crystal	space group	functional	remark	result	experimental value
BiMgO(PO4)	P21/c	DFT (r2SCAN)	-	upper limit of the phonon spectrum 1130 cm^-1; frequency of the uppermost LO branch as q → 0 1130 cm^-1; arithmetic mean of the phonon frequencies 435 cm^-1; Debye temperature from the mean lattice vibrational frequency 834 K; widest gap in the phonon density of states 329 cm^-1; ZPVE 80.9 meV atom⁻¹	-
Ba4Bi3CuO12	Im-3m	DFT (r2SCAN)	has imaginary modes; may be too low, without LO-TO splitting	upper limit of the phonon spectrum 576 cm^-1	-
Th3P4-type Nd3Te4	-	r2SCAN+rVV10	-	upper limit of the phonon spectrum 137 cm^-1; arithmetic mean of the phonon frequencies 92 cm^-1; Debye temperature from the mean lattice vibrational frequency 176 K; widest gap in the phonon density of states 12 cm^-1; ZPVE 17.1 meV atom⁻¹; constant-volume specific heat (Cv, 298 K) 0.182 J g⁻¹ K⁻¹	-
Lu2WO6	P2/c	DFT (r2SCAN)	-	upper limit of the phonon spectrum 862 cm^-1; frequency of the uppermost LO branch as q → 0 862 cm^-1; arithmetic mean of the phonon frequencies 361 cm^-1; Debye temperature from the mean lattice vibrational frequency 692 K; widest gap in the phonon density of states 19 cm^-1; ZPVE 67.1 meV atom⁻¹	-
Sr3Pt2O6	C2/c	DFT (r2SCAN)	-	upper limit of the phonon spectrum 635 cm^-1; frequency of the uppermost LO branch as q → 0 634 cm^-1; arithmetic mean of the phonon frequencies 299 cm^-1; Debye temperature from the mean lattice vibrational frequency 574 K; widest gap in the phonon density of states 38 cm^-1; ZPVE 55.7 meV atom⁻¹	-
BaYAgS3	Cmcm	DFT (r2SCAN)	-	upper limit of the phonon spectrum 297 cm^-1; frequency of the uppermost LO branch as q → 0 295 cm^-1; arithmetic mean of the phonon frequencies 160 cm^-1; Debye temperature from the mean lattice vibrational frequency 307 K; widest gap in the phonon density of states 0 cm^-1; ZPVE 29.8 meV atom⁻¹	-
tetragonal spinel ZnMn2O4	-	r2SCAN+U	-	upper limit of the phonon spectrum 702 cm^-1; frequency of the uppermost LO branch as q → 0 691 cm^-1; arithmetic mean of the phonon frequencies 364 cm^-1; Debye temperature from the mean lattice vibrational frequency 698 K; widest gap in the phonon density of states 0 cm^-1; ZPVE 67.6 meV atom⁻¹	-
MgHgTe2	Pmn21	r2SCAN+rVV10	-	upper limit of the phonon spectrum 274 cm^-1; frequency of the uppermost LO branch as q → 0 274 cm^-1; arithmetic mean of the phonon frequencies 122 cm^-1; Debye temperature from the mean lattice vibrational frequency 233 K; widest gap in the phonon density of states 95 cm^-1; ZPVE 22.6 meV atom⁻¹	-
Ge2SiSe4	P21/c	r2SCAN+rVV10	-	upper limit of the phonon spectrum 449 cm^-1; frequency of the uppermost LO branch as q → 0 449 cm^-1; arithmetic mean of the phonon frequencies 163 cm^-1; Debye temperature from the mean lattice vibrational frequency 313 K; widest gap in the phonon density of states 175 cm^-1; ZPVE 30.4 meV atom⁻¹	-
CsNdS2	P63/mmc	r2SCAN+rVV10	-	upper limit of the phonon spectrum 283 cm^-1; frequency of the uppermost LO branch as q → 0 283 cm^-1; arithmetic mean of the phonon frequencies 147 cm^-1; Debye temperature from the mean lattice vibrational frequency 282 K; widest gap in the phonon density of states 22 cm^-1; ZPVE 27.3 meV atom⁻¹	-
As2Se3	C2/m	r2SCAN+rVV10	-	upper limit of the phonon spectrum 259 cm^-1; frequency of the uppermost LO branch as q → 0 255 cm^-1; arithmetic mean of the phonon frequencies 134 cm^-1; Debye temperature from the mean lattice vibrational frequency 257 K; widest gap in the phonon density of states 0 cm^-1; ZPVE 24.9 meV atom⁻¹	As2Se3 (amorphous): Debye temperature = 144 K (low-temperature limit)
Sr5Co2N4	P4/ncc	DFT (r2SCAN)	-	upper limit of the phonon spectrum 718 cm^-1; frequency of the uppermost LO branch as q → 0 718 cm^-1; arithmetic mean of the phonon frequencies 234 cm^-1; Debye temperature from the mean lattice vibrational frequency 448 K; widest gap in the phonon density of states 247 cm^-1; ZPVE 43.4 meV atom⁻¹	-
Ra2H2Te	I4/mmm	r2SCAN+rVV10	-	upper limit of the phonon spectrum 948 cm^-1; frequency of the uppermost LO branch as q → 0 948 cm^-1; arithmetic mean of the phonon frequencies 341 cm^-1; Debye temperature from the mean lattice vibrational frequency 654 K; widest gap in the phonon density of states 566 cm^-1; ZPVE 63.4 meV atom⁻¹	-
SrLa2Se4	I-42d	r2SCAN+rVV10	-	upper limit of the phonon spectrum 210 cm^-1; frequency of the uppermost LO branch as q → 0 210 cm^-1; arithmetic mean of the phonon frequencies 122 cm^-1; Debye temperature from the mean lattice vibrational frequency 233 K; widest gap in the phonon density of states 0 cm^-1; ZPVE 22.6 meV atom⁻¹	-
BaAl(BO3)F2	P63/m	DFT (r2SCAN)	-	upper limit of the phonon spectrum 1383 cm^-1; frequency of the uppermost LO branch as q → 0 1383 cm^-1; arithmetic mean of the phonon frequencies 453 cm^-1; Debye temperature from the mean lattice vibrational frequency 869 K; widest gap in the phonon density of states 270 cm^-1; ZPVE 84.2 meV atom⁻¹	-
D019 WIr3	-	DFT (r2SCAN)	-	upper limit of the phonon spectrum 211 cm^-1; arithmetic mean of the phonon frequencies 154 cm^-1; Debye temperature from the mean lattice vibrational frequency 295 K; widest gap in the phonon density of states 0 cm^-1; ZPVE 28.6 meV atom⁻¹; constant-volume specific heat (Cv, 298 K) 0.125 J g⁻¹ K⁻¹	-
MgFe2SnO6	R3	r2SCAN+U	-	upper limit of the phonon spectrum 679 cm^-1; frequency of the uppermost LO branch as q → 0 666 cm^-1; arithmetic mean of the phonon frequencies 372 cm^-1; Debye temperature from the mean lattice vibrational frequency 714 K; widest gap in the phonon density of states 9 cm^-1; ZPVE 69.2 meV atom⁻¹	-
Sr2CrO4Cl	Pbcm	r2SCAN+U	-	upper limit of the phonon spectrum 911 cm^-1; frequency of the uppermost LO branch as q → 0 900 cm^-1; arithmetic mean of the phonon frequencies 310 cm^-1; Debye temperature from the mean lattice vibrational frequency 595 K; widest gap in the phonon density of states 268 cm^-1; ZPVE 57.6 meV atom⁻¹	-
hexagonal LiI	-	r2SCAN+rVV10	-	upper limit of the phonon spectrum 339 cm^-1; frequency of the uppermost LO branch as q → 0 339 cm^-1; arithmetic mean of the phonon frequencies 169 cm^-1; Debye temperature from the mean lattice vibrational frequency 324 K; widest gap in the phonon density of states 179 cm^-1; ZPVE 31.4 meV atom⁻¹	LiI (Fm-3m): Debye temperature = 200 K (from the low-temperature heat capacity)
Sr6GaN5	P63/mcm	DFT (r2SCAN)	-	upper limit of the phonon spectrum 656 cm^-1; arithmetic mean of the phonon frequencies 231 cm^-1; Debye temperature from the mean lattice vibrational frequency 443 K; widest gap in the phonon density of states 110 cm^-1; ZPVE 43.0 meV atom⁻¹; constant-volume specific heat (Cv, 298 K) 0.396 J g⁻¹ K⁻¹	-
LaPaN2Te	I4mm	DFT (r2SCAN)	-	upper limit of the phonon spectrum 714 cm^-1; frequency of the uppermost LO branch as q → 0 599 cm^-1; arithmetic mean of the phonon frequencies 250 cm^-1; Debye temperature from the mean lattice vibrational frequency 480 K; widest gap in the phonon density of states 61 cm^-1; ZPVE 46.6 meV atom⁻¹	-
Ga2AlAsTe3	Cm	r2SCAN+rVV10	-	upper limit of the phonon spectrum 379 cm^-1; frequency of the uppermost LO branch as q → 0 377 cm^-1; arithmetic mean of the phonon frequencies 157 cm^-1; Debye temperature from the mean lattice vibrational frequency 301 K; widest gap in the phonon density of states 24 cm^-1; ZPVE 29.2 meV atom⁻¹	-
C10H8AgClN2	C2/c	r2SCAN+rVV10	-	upper limit of the phonon spectrum 3179 cm^-1	-
Pt5ZnAs	P4/mmm	DFT (r2SCAN)	-	upper limit of the phonon spectrum 251 cm^-1; arithmetic mean of the phonon frequencies 124 cm^-1; Debye temperature from the mean lattice vibrational frequency 238 K; widest gap in the phonon density of states 8 cm^-1; ZPVE 23.1 meV atom⁻¹; constant-volume specific heat (Cv, 298 K) 0.151 J g⁻¹ K⁻¹	-
pyrochlore iridate Y2Ir2O7	-	DFT (r2SCAN)	may be too low, without LO-TO splitting	upper limit of the phonon spectrum 682 cm^-1	-
BaZnCl4	Pbcn	r2SCAN+rVV10	-	upper limit of the phonon spectrum 321 cm^-1; frequency of the uppermost LO branch as q → 0 319 cm^-1; arithmetic mean of the phonon frequencies 145 cm^-1; Debye temperature from the mean lattice vibrational frequency 278 K; widest gap in the phonon density of states 51 cm^-1; ZPVE 26.9 meV atom⁻¹	-
KCaBe2(BO3)2F	P-31c	DFT (r2SCAN)	-	upper limit of the phonon spectrum 1402 cm^-1; frequency of the uppermost LO branch as q → 0 1402 cm^-1; arithmetic mean of the phonon frequencies 534 cm^-1; Debye temperature from the mean lattice vibrational frequency 1025 K; widest gap in the phonon density of states 203 cm^-1; ZPVE 99.3 meV atom⁻¹	-
GdPS	Pnma	DFT (r2SCAN)	may be too low, without LO-TO splitting	upper limit of the phonon spectrum 429 cm^-1	-
CuMg2Co3O8	R3m	r2SCAN+U	may be too low, without LO-TO splitting	upper limit of the phonon spectrum 734 cm^-1	-
In2(C2O4)(SeO3)2·4H2O	P-1	r2SCAN+rVV10	-	upper limit of the phonon spectrum 3723 cm^-1; frequency of the uppermost LO branch as q → 0 3723 cm^-1; arithmetic mean of the phonon frequencies 796 cm^-1; Debye temperature from the mean lattice vibrational frequency 1526 K; widest gap in the phonon density of states 1298 cm^-1; ZPVE 148.0 meV atom⁻¹	-
K6CoS4	P63mc	r2SCAN+rVV10	-	upper limit of the phonon spectrum 288 cm^-1; frequency of the uppermost LO branch as q → 0 288 cm^-1; arithmetic mean of the phonon frequencies 148 cm^-1; Debye temperature from the mean lattice vibrational frequency 284 K; widest gap in the phonon density of states 23 cm^-1; ZPVE 27.6 meV atom⁻¹	-
BaIrIn2	Cmcm	DFT (r2SCAN)	-	upper limit of the phonon spectrum 161 cm^-1; arithmetic mean of the phonon frequencies 97 cm^-1; Debye temperature from the mean lattice vibrational frequency 186 K; widest gap in the phonon density of states 0 cm^-1; ZPVE 18.1 meV atom⁻¹; constant-volume specific heat (Cv, 298 K) 0.175 J g⁻¹ K⁻¹	-